C2H8N6NiS2 (P21/c): calculated and measured properties

### Volume
| source | value | notes |
|---|---|---|
| rVV10 | 9.961 Å³/atom | calculated |
| r2SCAN+rVV10 | 9.713 Å³/atom | calculated |
| lab | 10.35 Å³/atom | 293 K, diffraction |